DFT results

When CdO (F-43m) (+1.5% biaxial strain in the (001) plane, other dimensions held) is calculated with GGA-PBEsol, the lowest Γ-point phonon frequency excluding acoustic modes (imaginary reported as negative) is 311.2 cm^-1.
We ran PBE+D3(BJ) on TaSe2 (P63/mmc) (+1.5% biaxial strain in the (0001) plane, other dimensions held) (remark: without LO-TO splitting) and found that its highest phonon wavenumber at q = 0 (without LO–TO splitting) is 255 cm^-1.
When α-Ti (P63/mmc) (+2.4% biaxial (0001) strain at constant perpendicular cell length) is calculated with PET-MAD-S 1.6 (machine-learned potential) (remark: without LO-TO splitting), the highest phonon wavenumber at q = 0 (without LO–TO splitting) is 178 cm^-1.
We ran EAM (force field) on fluorite-type CuAl2 (under biaxial strain of -1% in the (001) plane) and found that its total energy per atom referenced to zero strain is 2.997 meV/atom and its mean biaxial stress (tension positive) is -3.139 GPa.
When Fe5Co6Pt (Pmmm) is calculated with PET-OMat-S (machine-learned potential), the ΔH_f is -0.06 eV/atom.
When CdZnSeTe (R3m) is calculated with GGA-PBE, the atomic volume is 30.0 Å3/atom.
When CdPbS2 (R3m) is calculated with revPBE, the atomic volume is 31.8 Å3/atom.
In the lab, ZnS (P63mc) shows a volume of 19.81 Å³/atom (diffraction). We ran GGA-PBE on hexagonal ZnS and found that its atomic volume is 20.1 Å3/atom.